First-principles data

1. SrMg2F6 (10-11) surface in No. 162, film 13.6 angstroms in thickness: HSE12 computed band-gap energy 8.90 eV
2. Mn4Co3Ni in No. 123: r2SCAN+rVV10 computed band-gap energy 0.00 eV
3. PbSnO3 (11-20) surface in No. 148, film 5.5 angstroms in thickness: HSE06 hybrid DFT computed band-gap energy 4.06 eV; vs observed: bulk PbSnO3 (Fd-3m): band gap 2.8 eV (powder, UV-vis diffuse reflectance)
4. BaRu2O6 (010) surface in No. 55, film 10.1 angstroms in thickness: PBEsol+DMFT computed band-gap energy 0.00 eV
5. Ta2Au in No. 2: HSE06 hybrid DFT computed band-gap energy 0.00 eV
6. MgNi6Ge6 in P6/mmm, (10-11) surface, 3.8 Å film: HSE06 hybrid DFT computed band-gap energy 0.00 eV
7. Hg4Zn2Se3S3 in No. 8: DFT-LDA computed band-gap energy 0.00 eV
8. TiTa2W2Mo4 (100) surface in No. 12, film 6.4 angstroms in thickness: DFT (PBEsol) computed band-gap energy 0.00 eV
9. ZrPtSSe3 in No. 8, 2D sheet, 1 monolayer: rVV10 computed band-gap energy 0.62 eV
10. Pd5Zn in P-62m, (10-10) surface, 12.3 Å film: r2SCAN meta-GGA computed band-gap energy 0.00 eV
11. SrTa2O6, (010) film, about 8 Å thick (on the ordered crystal's own axes): HSE06 hybrid DFT computed band-gap energy 5.31 eV
12. ZnAl4As4Se in R3m, (11-20) surface, 4.0 Å film: vdW-DF3-opt2 computed band-gap energy 2.02 eV